DFT results

## ordered Na2S0.5Se0.5 (space group P4/mmm), (001) plane strained biaxially by +2%
DFT (PBEsol) results
remark: without LO-TO splitting
highest optical phonon frequency at Γ: 236 1/cm

## Bi1 Sb1 Se4 Sn1 (space group R3m), uniaxially strained by -2% along [0001]
DFT (PBEsol) results
cell volume per atom: 26 Å³/atom

## NiCuAl4 (space group P4/mmm)
MACE-MPA-0 (machine-learned potential) results
remark: without LO-TO splitting
highest optical phonon frequency at Γ: 361 1/cm

## F8 Pd1 Pt1 (space group C2), uniaxially strained by +1% along [100]
PET-MAD-S 1.6 (machine-learned potential) results
E_strained − E_unstrained: 0.142 meV/atom
uniaxial stress σ (positive in tension): 0.337 GPa

## Ge1 Si5 W3 (space group Imm2)
PET-MAD-S 1.6 (machine-learned potential) results
Hill shear modulus: 167.4 GPa
modulus of elasticity (Hill average): 391.5 GPa

## C1 Ta1 V1 (space group P3m1)
r2SCAN meta-GGA results
cell volume per atom: 12 Å³/atom

## Mg2 N5 P3 Si4 Zn2 (space group P1), uniaxially strained by -2% along [100]
PET-OMat-S (machine-learned potential) results
cell volume per atom: 14 Å³/atom

## Co1 Ni3 (space group R-3m), +3% biaxial strain parallel to (0001), zero out-of-plane strain
DFT (PBEsol) results
net magnetic moment μ: 0.9 μ_B/atom
experimental value: unstrained Co0.25Ni0.75 (alloy, fcc, Fm-3m): saturation moment per atom = 0.876 μB (298 K)

## zinc blende CdSe
DFT-LDA results
cell volume per atom: 27 Å³/atom
experimental value: CdSe (P63mc): volume = 28.05 Å³/atom (diffraction)

## ordered Hf0.5Zr0.5AsP (space group Pm)
SCAN results
theoretical E_gap: 0.0 eV

## C2 Mg2 O3 Se3 (space group C2)
SevenNet-l3i5 (machine-learned potential) results
ΔHf: -0.9 eV atom⁻¹

## Lu1 P1 Sb1 (space group C2), in the LuSbAs lattice
rSCAN results
electronic density of states near the Fermi level (within about 0.4 eV): 0.258 states/eV per atom

## In2 N7 Sc4 Y1 (space group R3m), (11-20) plane strained biaxially by -2%
DFT (PBEsol) results
cell volume per atom: 12 Å³/atom

## rhombohedral BiFeO3, +2.4% biaxial strain parallel to (0001), zero out-of-plane strain
SevenNet-0 (machine-learned potential) results
E_strained − E_unstrained: 10.90 meV/atom
mean in-plane stress (negative in compression): 5.514 GPa

## LiFe6Ge3Si (space group R3m), -3.6% uniaxial strain along [0001]
PW91 results
electronic density of states near the Fermi level (within about 0.4 eV): 0.777 states/eV per atom
spin polarization near the Fermi level: -52.52 %
largest single-site spin moment (m_max): 1.617 μB

## Ba1 I1 P1 Pb1 (space group Pmm2), in the BaPbAsI lattice
PW91 results
remark: doubtful: the gap is so narrow that the bands may be crossed or inverted
theoretical lowest direct band-gap energy E_dir: 0.767 eV